Simulation summary

ZrTi5N8 (Cmmm) / PBEsol+DMFT / calculated VBM–CBM gap 0.00 eV
NbAu₃Se₃Te (R3m, rhombohedral) / PET-OMat-S+D3(BJ) (machine-learned potential) / bulk modulus K 31 GPa
CBrN (R3m, rhombohedral), on the lattice of CIN / r2SCAN+D3(BJ) / calculated minimum direct energy gap 5.903 eV
C₆H₂B₂Cl₂O₄ (P1̄, triclinic), at 2 GPa / rVV10 / average volume per atom 11.4 Å³ per atom [experiment: C6H2B2Cl2O4 (P-1) at ambient pressure: volume 13.04 Å³/atom (100 K, diffraction)]
BiAuS₂ (R3̄m, rhombohedral) / PET-OMat-S (machine-learned potential) / min. optical phonon freq. at Γ (imag. as negative) 43.22 cm⁻¹
Al₂Pd₂La (P4/nmm, tetragonal) / HSE06 / calculated VBM–CBM gap 0.00 eV
IrSc₃O₆ (R3̄, rhombohedral) / LAK / electron effective mass 2.54 m_0
InSbS₃Se (P1, triclinic) / PET-OMat-S (machine-learned potential) / VRH shear modulus G 6.29 GPa / Hill Young's modulus EH 15.68 GPa / ν_VRH 0.247 / polycrystalline longitudinal elastic wave velocity vl 2.284 km/s / shear sound speed (polycrystalline) 1.324 km/s / elastic-constant Debye temperature TD 138.1 K
MoCr4Zn (F-43m) / PET-OMat-S (machine-learned potential) / VRH shear modulus G 95.13 GPa / Hill Young's modulus EH 248.5 GPa / C11 327.2 GPa / C12 157.0 GPa / C44 102.5 GPa / ν_VRH 0.306
PbPtTi (F4̄3m, cubic) / r2SCAN0 / calculated VBM–CBM gap 1.90 eV
tetragonal scheelite VBiO₄ (I4₁/a, tetragonal) / SCAN / formation enthalpy -2.11 eV/atom
Cu₃Ag (C2/m, monoclinic), -1.2% biaxial strain in the (001) plane / HSE06 / calculated VBM–CBM gap 0.00 eV
MnS₆F₂ (C2/m, monoclinic), spins ferromagnetic / LDA / formation enthalpy -0.68 eV/atom
In₄Cu₂AsPSe₄ (C222, orthorhombic) / HSE12s / calculated VBM–CBM gap 0.83 eV
W₆TaHfS₁₂Se₄ (Imm2, orthorhombic), at 0.5 GPa / r2SCAN+D3(BJ) / longest Se bond length in the first coordination shell 2.594 angstrom / volume change -1.118 %
ZnPd₂RuSc₄ (R3̄m, rhombohedral) / MACE-MPA-0 (machine-learned potential) / C44 38.68 GPa / ν_VRH 0.319 / polycrystalline longitudinal elastic wave velocity vl 4.773 km/s / shear sound speed (polycrystalline) 2.460 km/s / elastic-constant Debye temperature TD 314.0 K
CaAl2As2 (R-3m), +5.4% shear strain between [1-100] and [11-20] / HSE06 / calculated minimum direct energy gap 1.479 eV / strain-induced change in total energy 10.78 meV/atom / τ 2.741 GPa
MoW₉Ta₂ (P3̄m1, trigonal), -0.8% biaxial strain in the (11-20) plane / r2SCAN / a-axis lattice constant 4.484 angstrom / c-axis length 10.99 angstrom / calculated density 18.20 g/cc / average distance from each atom to its closest neighbor 2.724 angstrom / minimum first-shell distance around Mo 2.709 angstrom / longest Mo bond length in the first coordination shell 2.756 angstrom
Cd4GeSiO8 (P2/m) / PET-MAD-S 1.6 (machine-learned potential) / average volume per atom 11.1 Å³ per atom
V₄SnCGe₄ (I4̄m2, tetragonal) / BEEF-vdW / mean density of states in a window of roughly ±0.2 eV centred on EF 0.875 states/eV per atom / spin polarization ratio near the Fermi energy 31.75 % / highest spin moment of any atom 1.642 μB
SnCdCu₂Se₃Te (Ama2, orthorhombic) / r2SCAN / ΔE relative to the Cm configuration 5.650 meV/atom
Ge₃SiC₂ (Imm2, orthorhombic) / GFN1-xTB (tight binding) / mean density of states in a window of roughly ±0.2 eV centred on EF 0.330 states/eV per atom
CdMg3S2Te2 (R3m) / MS2 (remark: doubtful: it includes the strain energy of another functional's geometry) / formation enthalpy -1.04 eV/atom
Zn₄Pb₃Te₇ (Cm, monoclinic) / HSE06 / calculated VBM–CBM gap 1.36 eV